With r²SCAN+rVV10, we obtain for α-ThCl$_{4}$ a volume of 26 Å³ per atom. Measurements on ThCl4 (I41/amd) find a volume of 26.98 Å³/atom (diffraction).

With r²SCAN, we obtain for Cu2Ge5Se12 (space group I-4) a volume of 26 Å³ per atom.

With r²SCAN, we obtain for cotunnite-type SrH2 (space group Pnma) a volume of 15 Å³ per atom. When it is measured, the volume is 14.93 Å³/atom (293 K, diffraction).

With r²SCAN+rVV10, we obtain for L12 VRh$_{3}$ a volume of 13 Å³ per atom. When it is measured, the volume is 13.66 Å³/atom (diffraction).

With r²SCAN, we obtain for La$_{2}$Rh$_{2}$In (space group #127) a volume of 23 Å³ per atom.

With r²SCAN, we obtain for La2ScNi2 (space group R-3) a volume of 23 Å³ per atom.

With r²SCAN, we obtain for LaScSi (space group #139) a volume of 26 Å³ per atom.

Calculations on AcPaO$_{4}$ (space group #36) with r²SCAN+rVV10 yield a volume of 17 Å³ per atom.

With r²SCAN, we obtain for UAuBi$_{2}$ (space group #129) a volume of 27 Å³ per atom.

Calculations on PaAs (space group #225) with GGA-PBE yield a volume of 24 Å³ per atom.

Calculations on Ba$_{2}$Ru$_{3}$ZnP$_{4}$ (space group #129) with r²SCAN+rVV10 yield a volume of 19 Å³ per atom.

With HSE, we obtain for rock-salt CaS (space group #225) a volume of 23 Å³ per atom. Experiment gives it a volume of 23.03 Å³/atom (diffraction).

Calculations on CsLuO$_{2}$ (space group #11) with r²SCAN yield a volume of 21 Å³ per atom.

Calculations on Si$_{3}$O$_{5}$Br$_{2}$ (space group #82) with r²SCAN yield a volume of 26 Å³ per atom.

Calculations on AcPt$_{2}$Si$_{2}$ (space group #12) with r²SCAN yield a volume of 19 Å³ per atom.

With r²SCAN, we obtain for LaZrSi (space group #129) a volume of 25 Å³ per atom.

With r²SCAN, we obtain for Co$_{2}$TaIn (space group #225) a volume of 14 Å³ per atom.

Calculations on KLa$_{5}$H$_{5}$S$_{4}$ (space group #160) with r²SCAN yield a volume of 21 Å³ per atom.

With r²SCAN, we obtain for Mg$_{3}$Pt$_{2}$AuIn$_{3}$ (space group #189) a volume of 19 Å³ per atom.

Calculations on KAcTe$_{2}$ (space group #166) with r²SCAN+rVV10 yield a volume of 41 Å³ per atom.

With r²SCAN+rVV10, we obtain for AgPb3Se4 (space group I4/mcm) a volume of 27 Å³ per atom.

Calculations on CsRbZnO2 (space group Ima2) with r²SCAN yield a volume of 21 Å³ per atom.

Calculations on CsCl-type CoGa with r²SCAN yield a volume of 12 Å³ per atom. Measurements on CoGa (Pm-3m) find a volume of 11.92 Å³/atom (diffraction).

With r²SCAN, we obtain for Heusler Co$_{2}$FeGe (space group #225) a volume of 12 Å³ per atom.

Calculations on rock-salt LiCl (space group #225) with r²SCAN yield a volume of 17 Å³ per atom. In experiments on LiCl (Fm-3m), the volume is 17.00 Å³/atom (diffraction).

Calculations on CuAlI$_{4}$ (space group #82) with r²SCAN yield a volume of 38 Å³ per atom.

With r²SCAN+rVV10, we obtain for Li$_{4}$TiS$_{4}$ (space group #23) a volume of 20 Å³ per atom.

With r²SCAN, we obtain for Mg$_{2}$TiNi$_{2}$ (space group #123) a volume of 15 Å³ per atom.

With r²SCAN+D4, we obtain for ordered HfNI$_{0.5}$Cl$_{0.5}$ (space group #11) a volume of 22 Å³ per atom.

With r²SCAN, we obtain for K2CdSiO4 (space group I-4) a volume of 16 Å³ per atom.

Calculations on Li$_{2}$BaPt$_{2}$ (space group #139) with r²SCAN yield a volume of 21 Å³ per atom.

Calculations on calcium yttrium germanide (CaYGe3) (space group Cmcm) with r²SCAN yield a volume of 23 Å³ per atom.